First-principles data

Q: What does PET-OMAD-S (machine-learned potential) give for W<sub>4</sub>Mo<sub>5</sub> in I4/mmm?
A: The ΔE<sub>f</sub> is 0.00 eV/atom.

Task: estimate the PET-MAD-S 1.6 (machine-learned potential) result for Ti<sub>5</sub>Si<sub>2</sub>N<sub>3</sub> in Immm.
Answer: ΔE<sub>f</sub> -1.28 eV/atom

Task: estimate the r²SCAN+rVV10 result for ordered Hf<sub>1.5</sub>Zr<sub>1.5</sub>Fe<sub>4</sub>In in Cm (remark: doubtful: it includes the strain energy of another functional's geometry).
Answer: ΔE<sub>f</sub> 0.02 eV/atom

Q: What does rSCAN give for a sheet of tetragonal BiOCl in P4/nmm (1 layer) (remark: doubtful: it includes the strain energy of another functional's geometry)?
A: The ΔE<sub>f</sub> is -1.39 eV/atom.

Task: estimate the r²SCAN result for Ir2CuAl4 in R-3m.
Answer: ΔE<sub>f</sub> -0.77 eV/atom

Task: estimate the LDA result for Ca<sub>2</sub>Pd<sub>3</sub>Sn<sub>2</sub> in R3m (remark: doubtful: it includes the strain energy of another functional's geometry).
Answer: ΔE<sub>f</sub> -0.74 eV/atom

Task: estimate the LDA result for Ti<sub>2</sub>Ni<sub>3</sub>Cu<sub>3</sub> in R32 (remark: doubtful: it includes the strain energy of another functional's geometry).
Answer: ΔE<sub>f</sub> -0.28 eV/atom

Q: What does r²SCAN give for TiP<sub>2</sub>O<sub>6</sub>F<sub>2</sub> in P-3 (remark: doubtful: it includes the strain energy of another functional's geometry)?
A: The ΔE<sub>f</sub> is -2.80 eV/atom.

Task: estimate the r²SCAN result for La<sub>2</sub>MnGaO<sub>6</sub> in R-3.
Answer: ΔE<sub>f</sub> -2.95 eV/atom

Task: estimate the HSE result for PtNiCu<sub>2</sub>Al<sub>6</sub> in Cm (remark: doubtful: it includes the strain energy of another functional's geometry).
Answer: ΔE<sub>f</sub> -0.58 eV/atom

Q: What does PET-MAD-S 1.6 (machine-learned potential) give for AgAu7Sn8Sb8 in P1?
A: The ΔE<sub>f</sub> is -0.07 eV/atom.

Task: estimate the r²SCAN result for La<sub>3</sub>GaSi in P2<sub>1</sub>/m (remark: doubtful: it includes the strain energy of another functional's geometry).
Answer: ΔE<sub>f</sub> -0.59 eV/atom

Task: estimate the LDA result for TlAgSnFCl<sub>5</sub> in Imm2 (remark: doubtful: it includes the strain energy of another functional's geometry).
Answer: ΔE<sub>f</sub> -1.13 eV/atom

Q: What does LDA give for ordered Ba<sub>3</sub>Sn<sub>0.5</sub>Ge<sub>0.5</sub>O in Fm-3m?
A: The ΔE<sub>f</sub> is -1.57 eV/atom.

Q: What does MACE-MPA-0 (machine-learned potential) give for SrCaGe4O10 in P1?
A: The ΔE<sub>f</sub> is -2.22 eV/atom.

Task: estimate the GGA-PBEsol result for Zr<sub>8</sub>Ga<sub>4</sub>BC<sub>3</sub> in R-3m.
Answer: ΔE<sub>f</sub> -0.72 eV/atom

Q: What does GGA-PBEsol give for CuFeCoSnGe in Pmma?
A: The ΔE<sub>f</sub> is -0.11 eV/atom.

Q: What does GGA-PBEsol give for PtCu<sub>5</sub> in P2/m?
A: The ΔE<sub>f</sub> is -0.07 eV/atom.

Q: What does LDA give for CsCl-type ScIr (remark: doubtful: it includes the strain energy of another functional's geometry)?
A: The ΔE<sub>f</sub> is -1.04 eV/atom.
When it is measured, the formation enthalpy is -179.4 kJ/mol, or -0.9297 eV/atom (powder, direct synthesis calorimetry).

Q: What does PET-OMAD-S (machine-learned potential) give for CaMgAg<sub>4</sub>Au in I-4m2?
A: The ΔE<sub>f</sub> is -0.28 eV/atom.

Task: estimate the r²SCAN result for a sheet of CaOBr in C2/m (1 layer) (remark: doubtful: it includes the strain energy of another functional's geometry).
Answer: ΔE<sub>f</sub> -2.26 eV/atom

Task: estimate the GGA-PBEsol result for Ti<sub>4</sub>C<sub>2</sub>SnPb in P2/m.
Answer: ΔE<sub>f</sub> -0.71 eV/atom

Task: estimate the PET-OMat-S (machine-learned potential) result for double half-Heusler Ti<sub>2</sub>Ni<sub>2</sub>InSb.
Answer: ΔE<sub>f</sub> -0.46 eV/atom

Q: What does r²SCAN give for Ca<sub>2</sub>AuAsO<sub>6</sub> in C2/m?
A: The ΔE<sub>f</sub> is -1.96 eV/atom.